## Zr$_{2}$S$_{3}$ (zirconium sulfide) (C2/m)
r2SCAN+rVV10 results
ΔH$_{f}$: -1.9 eV atom⁻¹

## SrGa2Ge2 (P-3m1)
DFT (r2SCAN) results
ΔH$_{f}$: -0.4 eV atom⁻¹

## TmNbO$_{4}$ (thulium niobium oxide) (C2/c)
DFT (r2SCAN) results
ΔH$_{f}$: -3.5 eV atom⁻¹

## Ti$_{3}$TlC (titanium thallium carbide) (Pm-3m)
DFT (r2SCAN) results
ΔH$_{f}$: -0.5 eV atom⁻¹

## Mg$_{3}$Co$_{3}$(AsO$_{4}$)$_{4}$ (P-1)
r2SCAN+U results
ΔH$_{f}$: -1.9 eV atom⁻¹

## LaAs$_{2}$P$_{3}$ (P2$_{1}$/m)
hybrid DFT (HSE06) results
ΔH$_{f}$: -0.6 eV atom⁻¹

## Ag(C$_{4}$H$_{6}$N$_{2}$S)(NO$_{3}$) (P2$_{1}$)
r2SCAN+rVV10 results
ΔH$_{f}$: -0.2 eV atom⁻¹

## Ag$_{2}$SiP$_{2}$ (I-42d)
DFT (r2SCAN) results
ΔH$_{f}$: 0.1 eV atom⁻¹

## Sn$_{4}$(CO$_{3}$)Cl$_{6}$·H$_{2}$O (P2$_{1}$/m)
r2SCAN+rVV10 results
ΔH$_{f}$: -1.3 eV atom⁻¹

## Rb$_{2}$AgNbS$_{4}$ (rubidium silver niobium sulfide) (Fddd)
DFT (r2SCAN) results
ΔH$_{f}$: -1.2 eV atom⁻¹

## HfSbTe (Immm)
r2SCAN+rVV10 results
ΔH$_{f}$: -0.8 eV atom⁻¹

## BaHo$_{2}$Te$_{4}$ (barium holmium telluride) (Pnma)
r2SCAN+rVV10 results
ΔH$_{f}$: -1.8 eV atom⁻¹

## intermetallic MgTi$_{4}$Co$_{5}$ (R-3m)
r2SCAN+rVV10 results
ΔH$_{f}$: -0.3 eV atom⁻¹

## intermetallic LiSc$_{7}$Hf$_{40}$ (P-62m), NSP calculation
DFT (r2SCAN) results
ΔH$_{f}$: 0.0 eV atom⁻¹

## Ba2La2Se5 (Cmcm)
DFT (r2SCAN) results
ΔH$_{f}$: -2.3 eV atom⁻¹

## cubic Zr$_{3}$N$_{4}$
hybrid DFT (HSE06) results
ΔH$_{f}$: -1.6 eV atom⁻¹

## CuMg$_{2}$GaS$_{4}$ (copper magnesium gallium sulfide) (I-42m)
DFT (r2SCAN) results
ΔH$_{f}$: -1.2 eV atom⁻¹

## Hf15PtC8N8 (P1)
DFT (r2SCAN) results
ΔH$_{f}$: -1.4 eV atom⁻¹

## scheelite-type SrZnF$_{4}$
DFT (r2SCAN) results
ΔH$_{f}$: -3.4 eV atom⁻¹

## Cs6SeI4 (R-3c)
r2SCAN+rVV10 results
ΔH$_{f}$: -1.6 eV atom⁻¹

## In$_{2}$AsTe (P4/mmm)
r2SCAN+rVV10 results
ΔH$_{f}$: -0.2 eV atom⁻¹

## Nb$_{4}$InC$_{2}$ (niobium indium carbide) (Cmcm)
DFT (r2SCAN) results
ΔH$_{f}$: -0.4 eV atom⁻¹

## CdIn$_{4}$Sb$_{4}$Se (Cm)
HSE06+D3 results
ΔH$_{f}$: -0.2 eV atom⁻¹

## Hg$_{3}$ZnTe$_{4}$ (mercury zinc telluride) (I-42m)
r2SCANh results
ΔH$_{f}$: -0.3 eV atom⁻¹

## Al$_{4}$SbP$_{3}$ (Amm2)
r2SCAN+rVV10 results
ΔH$_{f}$: -0.5 eV atom⁻¹

## Zn$_{2}$NCl (Pna2$_{1}$)
r2SCAN+rVV10 results
ΔH$_{f}$: -0.7 eV atom⁻¹

## Hg7Zn8SnS16 (P1)
r2SCANh results
ΔH$_{f}$: -0.6 eV atom⁻¹

## Ba$_{7}$CaNb$_{4}$V$_{4}$O$_{24}$ (Cm)
r2SCAN+U results
ΔH$_{f}$: -3.1 eV atom⁻¹

## La$_{3}$Sn$_{2}$O (lanthanum tin oxide) (Pnma)
DFT (r2SCAN) results
ΔH$_{f}$: -1.6 eV atom⁻¹

## intermetallic Fe$_{3}$Co$_{4}$Al (Im-3m)
DFT (r2SCAN) results
ΔH$_{f}$: -0.3 eV atom⁻¹

## hexagonal Ni$_{3}$In
DFT (r2SCAN) results
ΔH$_{f}$: -0.1 eV atom⁻¹
measured: formation enthalpy = -46.93 kJ/mol (298.15 K, experimental value quoted from Schmid)

## Y$_{2}$Zr$_{2}$O$_{7}$ (yttrium zirconium oxide) (Fd-3m)
DFT (r2SCAN) results
ΔH$_{f}$: -3.8 eV atom⁻¹
measured: Y2Zr2O7 (Fm-3m): formation enthalpy = -985.18 kcal/mol, or -3.8838 eV/atom (298 K)